formula, space group, case, observed, method, remark, result
ordered Cd0.2Mg0.4Zn0.4S0.4Te0.6, "Cm, monoclinic", -, -, r2SCAN, -, calculated electronic band gap 1.69 eV
BSiPN4, R3, +3% biaxial strain in the (10-10) plane, -, optPBE-vdW, -, volume per atom 12.5 Å^3/atom
ZrSi2CGe2, "Imm2, orthorhombic", -, -, PBEsol, -, enthalpy of formation 0.10 eV per atom
Hf2W3CN4, "P3m1, trigonal", -, -, WC, doubtful: it includes the strain energy of another functional's geometry, enthalpy of formation -0.84 eV per atom
chalcopyrite AgGaS2, I-42d, -, "thermal conductivity 1.4 W/(m K) (chalcopyrite), thermal conductivity 1.5 W/(m K) (in the basal plane, 300 K)", r2SCAN, -, wavenumber of the lowest-lying optical phonon at the Brillouin zone centre (negative if imaginary) 34.43 1/cm; average κ_L at 300 K 1.296 W/m·K; lattice thermal conductivity perpendicular to the c axis at 300 K 1.351 W/m·K
Ca3PIBr2, "P4/mmm, tetragonal", -, -, HSE06, -, conduction-band effective mass 0.37 m_e
Zr2TiSb (zirconium titanium antimonide), "P4/mmm, tetragonal", -, -, r2SCAN, -, volume per atom 20.5 Å^3/atom
Au2ZnSiTe4, "I-4, tetragonal", in the Ag2ZnSiTe4 lattice, -, HSE06, -, calculated E_g (direct) 0.512 eV
Zr4SnPN2, "P-6m2, hexagonal", -, -, r2SCAN, -, ρ_calc 6.909 g cm⁻³; mean nearest-neighbor separation 2.438 angstrom; a-axis length 3.375 angstrom; c 13.22 angstrom; ⟨d⟩ from the Zr site to its 3 NNs 2.302 angstrom
LiAgGa2S4 (lithium silver gallium sulfide), "I-4, tetragonal", -, -, r²SCAN+D3(BJ)-ATM, without LO-TO splitting, highest optical phonon frequency at Γ 373 1/cm
K5H4F, "R-3m, rhombohedral", -, -, r²SCAN+D3(BJ), -, volume per atom 21.0 Å^3/atom
RaTe3 (radium telluride), "P-421m, tetragonal", -, -, PET-MAD-S 1.6 (machine-learned potential), doubtful: it relaxed to a cell whose proportions differ from the given one's by over 8%, arithmetic mean of the Voigt and Reuss shear moduli 14.80 GPa; VRH Young's modulus 37.24 GPa; elastic constant C11 44.99 GPa; elastic constant C12 19.81 GPa; elastic constant C13 16.48 GPa; elastic constant C33 36.91 GPa
Ca2Rh3Ni intermetallic, "R-3m, rhombohedral", -, -, PET-OMat-S (machine-learned potential), -, elastic constant C44 49.51 GPa; Voigt-Reuss-Hill Poisson ratio ν_VRH 0.294; longitudinal wave speed c_L in a polycrystal 5.108 km s⁻¹; aggregate shear-wave velocity V_S 2.757 km s⁻¹; Debye temperature derived from elastic moduli 354.1 K
ordered Ba1.5Sr0.5AuO2Br, "Cm, monoclinic", -, -, SevenNet-l3i5 (machine-learned potential), -, wavenumber of the lowest-lying optical phonon at the Brillouin zone centre (negative if imaginary) 35.82 1/cm
AlInGaBSbAs3, "Pm, monoclinic", -, -, PBEsol, -, Γ-point frequency of the computational cell's topmost phonon branch 537.1 1/cm; enthalpy of mixing ΔH_mix from the Pm end members AlInGaBAs4 and AlInGaBSb4 -8.734 meV atom⁻¹
SrCaMgPBi, Cmc21, -, -, PBEsol, doubtful, static dielectric constant 18.1
NbTe2Br2, "P-1, triclinic", -, -, rVV10, -, enthalpy of formation -0.70 eV per atom
LaIrGe (lanthanum iridium germanide), "I41md, tetragonal", -, -, r2SCAN, -, "ab-plane electron-phonon resistivity at 300 K 82.30 μΩ·cm; ρ_c (phonon-limited, 300 K) 82.65 μΩ·cm; electron-phonon mass enhancement parameter λ 0.347; electronic mean free path at T = 300 K 4.886 nm"
chalcopyrite CdGeAs2, I-42d, -, band gap 0.57 eV, HISS, -, calculated electronic band gap 0.78 eV
SrLa2S2F4, "I4/mmm, tetragonal", -, -, SevenNet-0+D3(BJ) (machine-learned potential), -, enthalpy of formation -3.49 eV per atom
NaNiTiS4 (sodium nickel titanium sulfide), "Cm, monoclinic", at a pressure of 2.5 GPa, -, PBEsol, -, "near-Fermi-level density of states (DOS, window half-width ≈ 0.2 eV) 0.489 states/eV per atom"
LiNaZnS2 (lithium sodium zinc sulfide), "C2/c, monoclinic", -, -, PBEsol, without LO-TO splitting, highest optical phonon frequency at Γ 398 1/cm
Zr2PdSi2 (zirconium palladium silicide), "Immm, orthorhombic", -, -, r2SCAN, -, "near-Fermi-level density of states (DOS, window half-width ≈ 0.2 eV) 0.570 states/eV per atom; direction-averaged ω_p 4.231 eV; mean ρ_0 × λ over crystal directions 13.43 10⁻¹⁶ Ω m²"
HfTiCSb, "P-6m2, hexagonal", -, -, HSE03+SOC, -, calculated electronic band gap 0.00 eV